First-principles data

Within DFT-r2SCAN, NiPt15Si8 (space group I-4m2) is found to have a volume of 15.3 Å³/atom.
Within DFT-r2SCAN, Ag3Sn2Si3P6 (space group I-43m) is found to have a volume of 20.1 Å³/atom. In the lab, it shows a volume of 19.60 Å³/atom (diffraction).
Within rev-vdW-DF2, Ga2GeBr8 (space group C2/m) is found to have a volume of 32.2 Å³/atom.
Within DFT-r2SCAN, tetragonal double perovskite Sr2GaSbO6 is found to have a volume of 12.2 Å³/atom.
MgGeTeO6 (space group P312) was studied in r2SCAN+rVV10, where its volume equals 10.7 Å³/atom.
Within r2SCAN+rVV10, Y5In2O (space group Pnma) is found to have a volume of 25.1 Å³/atom.
Within DFT-r2SCAN, CuZr4S8 (space group P3m1) is found to have a volume of 21.7 Å³/atom.
Within r2SCAN+rVV10, Bi7IrAs8S24 (space group P1) is found to have a volume of 23.5 Å³/atom.
Bi16RhGe16Te47 (space group P1) was studied in r2SCAN+rVV10, where its volume equals 33.3 Å³/atom.
Within r2SCAN+rVV10, CsNa5Te3 (space group Cmcm) is found to have a volume of 33.4 Å³/atom.
K3I2Br (space group P-3m1) was studied in r2SCAN+rVV10, where its volume equals 40.2 Å³/atom.
Within r2SCAN+U, Cu23PdO24 (space group P-1) is found to have a volume of 10.8 Å³/atom.
Within DFT-HSE06, calcium metavanadate (CaV2O6) (space group C2/m) is found to have a volume of 15.1 Å³/atom.
Sc4Ni2In5 (space group Pbam) was studied in DFT-r2SCAN, where its volume equals 20.1 Å³/atom.
Cu2CdSiSe4 (space group I-42m) was studied in r2SCAN+rVV10, where its volume equals 22.1 Å³/atom.
Within DFT-r2SCAN, CrAlSi (space group I4mm) is found to have a volume of 12.7 Å³/atom.
Ga8GeO14 (space group Pmc21) was studied in DFT-r2SCAN, where its volume equals 12.8 Å³/atom.
Within r2SCAN+U, Y8ZnNi3F32 (space group C2/m) is found to have a volume of 13.0 Å³/atom.
Within DFT-r2SCAN, GdPd2Ga (space group Pnma) is found to have a volume of 18.5 Å³/atom.
La8OsV7O32 (space group P1) was studied in DFT-HSE06, where its volume equals 14.0 Å³/atom.
Within DFT-r2SCAN, TiPtZn2 (space group Cmcm) is found to have a volume of 14.8 Å³/atom.
Within DFT-r2SCAN, MgPa2O6 (space group Immm) is found to have a volume of 12.3 Å³/atom.
TlCaF3 (space group R3m) was studied in DFT-r2SCAN, where its volume equals 17.7 Å³/atom.
Within DFT-r2SCAN, TlPdSe (space group C2/m) is found to have a volume of 25.2 Å³/atom.